Simulation summary

| Formula | Space group | Case | experimental value | Theory | Remark | Mean atomic volume [Å3/atom] |
|---|---|---|---|---|---|---|
| Si2Te | Cmcm, orthorhombic | - | - | DFT-LDA | - | 25 |
| Ti8LiPtCu2 | C2/m | - | - | r²SCAN+SOC | - | 16 |
| SnHfTa2S8 | P2/m, monoclinic | - | - | HSE06+D3(BJ) | - | 20 |
| ordered Mg0.5Hg0.5S | R-3m, rhombohedral | - | - | PET-OMat-S+D3(BJ) (machine-learned potential) | - | 24 |
| K2PtS2 | Cmc21, orthorhombic | - | K2PtS2 (Immm): volume 23.82 Å³/atom (diffraction) | N12 | - | 24 |
| Ca2La4CoNi3 | Cm, monoclinic | - | - | r²SCAN+SOC | - | 27 |
| In2B3As2Sb3 | R3m | - | - | DFT (PBEsol) | - | 21 |
| K3CuAg2C6 | C2/m, monoclinic | - | - | DFT (PBEsol) | doubtful: it relaxed to a cell whose proportions differ from the given one's by over 8% | 23 |
| ordered Hg0.5Cd0.5Se | R3m, rhombohedral | - | - | vdW-DF2 | - | 33 |
| Pd2Ga2Ge | P-3m1 | - | - | DFT (PBEsol) | - | 16 |
| BaTiNb2O8 | P-3m1, trigonal | +1.5% uniaxial strain along [11-20] | - | DFT (PBEsol) | - | 17 |
| ordered Ga0.4Al0.6N | R3m, rhombohedral | -1.2% biaxial strain in the (0001) plane | - | PET-OMAD-S (machine-learned potential) | - | 11 |
| ScYO3 | P21/m, monoclinic | - | - | MACE-MPA-0 (machine-learned potential) | - | 15 |
| YAu5 | P6/mmm | - | - | DFT (PBEsol) | - | 20 |
| zinc-blende CdSe | F-43m | - | CdSe (P63mc): volume 28.05 Å³/atom (diffraction) | PET-OMAD-S+D3(BJ) (machine-learned potential) | - | 27 |
| CsHO | Cmc21, orthorhombic | - | - | DFT (r2SCAN) | - | 19 |
| scheelite-type lutetium orthoarsenate | - | - | LuAsO4 (I41/amd): volume 12.53 Å³/atom (diffraction) | DFT (r2SCAN) | - | 11 |
| InGa3P2Sb2 | R3m | - | - | PET-OMat-S (machine-learned potential) | - | 27 |
| CsSnTeS2 | P1, triclinic | - | - | r²SCAN+SOC | - | 37 |
| K2NaInI4 | P2/m, monoclinic | - | - | mBEEF | - | 43 |
| Ag2CdGeS4 | I-4, tetragonal | +0.75% biaxial strain in the (001) plane | - | PBEsol+D3(BJ) | - | 22 |
| TlAlS2 | I4/mcm | - | - | SG4 | - | 24 |
| K2RbBiF6 | R3 | +1% biaxial strain in the (11-20) plane | - | MACE-MPA-0 (machine-learned potential) | - | 23 |
| Cu2CdTiSTe3 | Cm | - | - | DFT (r2SCAN) | - | 26 |
| LaInAlGe2 | P3m1, trigonal | - | - | WC | - | 24 |
| Sn2Ge2SSe3 | R3m, rhombohedral | - | - | DFT (r2SCAN) | - | 25 |
| BeZn3Te4 | I-42m | - | - | PET-OMAD-S+D3(BJ) (machine-learned potential) | - | 25 |
| MgZr2In3 | P4/mmm | - | - | r²SCAN+D3(BJ)-ATM | - | 22 |
| PbTi2O5 | Pmmn, orthorhombic | - | - | DFT (r2SCAN) | - | 14 |
| BeO | I4/m | - | BeO (P63mc): volume 6.90 Å³/atom (diffraction) | hybrid DFT (HSE06) | - | 8 |
| Ba2Sb | I4/mmm | - | - | DFT (r2SCAN) | - | 44 |
| Sr2AlNbO6 | Fm-3m | - | - | MS-B86bl | - | 12 |